DFT results

| Crystal | Space group | Case | expt. | Functional | Remark | Result |
|---|---|---|---|---|---|---|
| ZrTa2C3 | I4/mmm, tetragonal | - | - | r²SCAN | - | average volume per atom 12 Å^3/atom |
| SrB6 | Pm-3m | - | - | PET-OMAD-S (machine-learned potential) | - | arithmetic mean of the Voigt and Reuss shear moduli 116.2 GPa; Young's modulus E in the Hill approximation 269.5 GPa; stiffness matrix element C11 388.1 GPa; stiffness matrix element C12 3.86 GPa; stiffness matrix element C44 81.98 GPa; VRH Poisson's ratio 0.160 |
| CdBeSSe | P3m1, trigonal | - | - | GGA-PBEsol | - | stiffness matrix element C13 42.71 GPa; stiffness matrix element C33 160.6 GPa; stiffness matrix element C44 23.41 GPa; VRH Poisson's ratio 0.323; longitudinal sound speed in the polycrystalline material 4.537 km s⁻¹; transverse wave speed cT in a polycrystalline solid 2.322 km s⁻¹ |
| AlMo3 | P4/mmm, tetragonal | - | - | PET-MAD-S 1.6 (machine-learned potential) | - | frequency of the lowest Γ-point optical mode (negative values denote imaginary frequencies) 149.4 cm-1 |
| fluorite-type AuIn2 | - | - | - | GGA-PBE | without LO-TO splitting | maximum zone-center phonon frequency (no LO-TO splitting) 106 cm-1 |
| alpha-GeTe | R3m | - | Poisson's ratio = 0.27 (resonant ultrasound spectroscopy at room temperature), longitudinal speed of sound = 3.384 km/s (rhombohedral, ceramic, 300 K, ultrasonic flaw detector), transverse speed of sound = 1.74 km/s (polycrystal, 300 K, resonant ultrasound) | GGA-PBEsol | - | stiffness matrix element C13 25.79 GPa; stiffness matrix element C33 56.41 GPa; stiffness matrix element C44 41.11 GPa; VRH Poisson's ratio 0.199; longitudinal sound speed in the polycrystalline material 3.731 km s⁻¹; transverse wave speed cT in a polycrystalline solid 2.288 km s⁻¹ |
| ilmenite-type MgSnO3 | R-3 | - | - | LDA | - | calculated Eg^dir 2.885 eV |
| B1 CaS | - | - | volume = 23.03 Å³/atom (diffraction) | GGA-PBEsol | - | average volume per atom 22 Å^3/atom |
| NiAs-type IrSn | - | biaxially strained by +0.8% in the (0001) plane | unstrained IrSn (P63/mmc): volume = 19.05 Å³/atom (diffraction) | optB88-vdW | - | average volume per atom 21 Å^3/atom |
| cubic Li3Sb | - | biaxially strained by +1.6% in the (001) plane | - | CHGNet 0.3.0 (machine-learned potential) | - | total energy per atom referenced to zero strain -0.885 meV/atom; avg. in-plane stress (+ = tension) -0.330 GPa |
| rock-salt LiCl | Fm-3m | at 4 GPa | LiCl (rock salt, Fm-3m) at ambient pressure: a = 5.143 Å (X-ray diffraction); LiCl (rock-salt, Fm-3m) at ambient pressure: density = 2.068 g/cm³ (298 K) | GGA-PBEsol | - | lattice constant a 4.924 Å; D_calc 2.358 g/cc; mean nearest-neighbour distance 2.462 Å; shortest Li–neighbor distance in the first coordination shell 2.462 Å; maximum first-shell Li–neighbour separation r_max 2.462 Å; volumetric strain -8.542 % |
| GaAlN2 | R3m, rhombohedral | biaxially strained by +0.8% in the (0001) plane | - | GGA-PBEsol | - | average volume per atom 11 Å^3/atom |